Calculated properties

We ran vdW-DF-cx on Al substituting for Si (5-fold site) in LaIrSi3 (I4mm) (1 in 15) and found that its density of states within about 0.4 eV of the Fermi level is 0.316 states/eV per atom.
As measured, BiI (C2/m) has a band gap of 0.14 eV (ARPES on cleaved). When beta-BiI is calculated with HSE06 hybrid DFT, the calculated widest gap near the Fermi level is 1.142 eV and the calculated gap between filled and empty levels is 1.142 eV.
When a (110)-oriented surface of SmCd (#221) (d_slab = 5.5 Å) is calculated with r2SCAN meta-GGA, the density of states within about 0.2 eV of the Fermi level is 1.956 states/eV per atom, the spin polarisation near the Fermi level is 59.67 % and the largest spin moment on one atom is 5.521 μB.
We ran revPBE on neutral Cd(i) in ordered Cd0.5Zn0.5Se (#26) (relative to the pure elements, supercell of 32 atoms) (remark: doubtful: it includes the strain energy of another functional's geometry) and found that its defect formation energy is 2.17 eV.
We ran r2SCAN meta-GGA on a (10-10)-oriented surface of TiCoSi (#189) (d_slab = 20.9 Å) and found that its work function is 3.96 eV.
We ran r2SCAN meta-GGA on Mn(Ti) in D019 Ti3Ga (#194) (1 of 18 replaced) (remark: doubtful: the moment doesn't fit the electron count, so bands are partly filled on this k-mesh) and found that its net spin moment of the cell is 1.79 μB and its largest spin moment on one atom is 3.513 μB.
We ran r2SCAN meta-GGA on a (100)-oriented surface of ordered W0.5Mo0.5Si2 (#65) (d_slab = 4.6 Å) and found that its surface energy is 2.32 J/m².
We ran GLLB-SC on Zn2PI (#160) and found that its hole mass (harmonic mean over directions) is 0.263 m_e.